| compound | space group | lab value | theory | remark | highest Γ-point phonon frequency [cm⁻¹] |
|---|---|---|---|---|---|
| rhombohedral Au4CaP2 | No. 166 | - | PBEsol | without LO-TO splitting | 210 |
| trigonal lithium iodide (LiI) | No. 164 | LiI (Fm-3m): highest zone-centre phonon = 144 cm⁻¹ (film, far-infrared transmission) | r2SCAN+D3(BJ) | without LO-TO splitting | 297 |